First-principles data

crystal  space group  system  lab value  method  remark  result
La2Mn2CSi2  C2/m  on the lattice of La2Mn2CGe2  -  GGA-PBEsol  -  calculated energy gap 0.00 eV
Au2ZnGa3  P-4m2  -  -  r²SCAN  doubtful  E − E(Pn-3m ordering) 1.746 meV atom⁻¹
matlockite-type PbFBr  -  -  -  HSE  doubtful: it includes the strain energy of another functional's geometry  E − E(Cmcm) -20.78 meV atom⁻¹
Nb2VMn3  P63/mmc  spins 120° order  -  r²SCAN  doubtful  net magnetic moment μ 0.00 μ_B/atom
Mg3Lu4Al  P4/mmm  -1.2% biaxial strain in the (001) plane  -  AM05  -  mean density of states in a window of roughly ±0.2 eV centred on EF 0.830 states/eV per atom
rhombohedral BiFeO3  R3c  -  ordered moment = 3.8 μB (for Fe, approximate)  LC-ωPBE  -  calculated minimum direct band gap 8.568 eV; largest local spin magnetic moment μ_spin 4.081 Bohr magnetons
anatase titanium(IV) oxide  -  +2% biaxial strain in the (001) plane, other dimensions held  unstrained TiO2 (anatase, I41/amd): highest zone-centre phonon = 639 cm⁻¹ (powder, Raman)  GGA-PBEsol  without LO-TO splitting  highest phonon wavenumber at q = 0 (without LO–TO splitting) 567 cm^-1
21R-carborundum  -  +4.5% shear strain between [1-100] and [0001]  unstrained SiC (4H, P63mc): hole mass = 1 m_e (density-of-states)  GFN1-xTB (tight binding)  -  hole effective mass mh* harmonically averaged over directions 0.907 m₀; ΔE vs. the undeformed cell 8.360 meV atom⁻¹; τ_shear 5.269 GPa
Sc7Ni2Te2  Imm2  -  -  SevenNet-l3i5 (machine-learned potential)  -  atomic volume 21.5 Å³/atom
Cd3AlGa2Bi3Te3  Cc  -  -  PET-MAD-S 1.6 (machine-learned potential)  -  atomic volume 33.7 Å³/atom
MgCu2SiSSe3  P1  P1 order with 67% unlike pairs  -  SevenNet-l3i5 (machine-learned potential)  -  atomic volume 21.7 Å³/atom
Cd3Mg3SSe5  Cm  -  -  B3LYP  -  calculated minimum direct band gap 2.783 eV
C18H10Cl2O2S2  P21/c  -  -  M05-2X  -  calculated energy gap 4.26 eV
TaNbPd  P4/nmm  -  -  SevenNet-l3i5 (machine-learned potential)  -  atomic volume 17.4 Å³/atom
AgSb2Br12  P-1  -  -  r2SCAN+D3(BJ)  -  atomic volume 30.7 Å³/atom
RbTe  Pbam  +2.4% uniaxial strain along [100]  -  HSE06@PBE  -  calculated minimum direct band gap 1.701 eV